DFT results

compound  space group  case  measured  theory  remark  result
ordered Sn0.375Si0.125Ge0.5  Cm, #8  -0.5% biaxial strain in the (001) plane  -  PBE  -  unit-cell edge length a 15.68 Å; length of lattice vector b 4.272 Å; c-axis length 7.413 Å; mass density 5.064 g/cc; mean nearest-neighbor separation 2.540 Å; distance from tin to the closest atom in its first coordination shell 2.601 Å
Cu4Zr3Ge2  P-62m, #189  +2% uniaxial strain along [1-100]  -  PBEsol  -  mean density of states in a window of roughly ±0.2 eV centred on E_F 0.388 states/eV per atom; elastic strain energy 2.968 meV per atom; tension-positive uniaxial stress 3.106 GPa
ordered PbZr0.5Hf0.5O3  P4mm, #99  -  -  PBEsol  -  mass density 9.113 g/cc; mean nearest-neighbor separation 2.130 Å; unit-cell edge length a 5.811 Å; c-axis length 4.210 Å; avg. NN distance at the Hf site (5 neighbors) 2.047 Å
CrNbC  P3m1, #156  -  -  PBEsol  -  unit-cell edge length a 2.987 Å; c-axis length 4.533 Å; mass density 7.441 g/cc; mean nearest-neighbor separation 2.032 Å
KI  Pm-3m, #221  +2.4% biaxial strain in the (110) plane, other dimensions held  unstrained KI (rocksalt, Fm-3m): band gap = 6.2 eV  GW (G0W0@LDA)  -  computed direct gap E_g,dir 5.458 eV
InGaAlSb3  P3m1  -  -  MACE-MPA-0 (machine-learned potential)  without LO-TO splitting  ω_max(Γ) 285 cm-1
TiTaSi2  Cmmm, #65  -  -  PBE  -  formation energy from the elements -0.4 eV atom⁻¹
BiSnSbTe4  -  2D sheet  -  PW91  -  computed direct gap E_g,dir 0.833 eV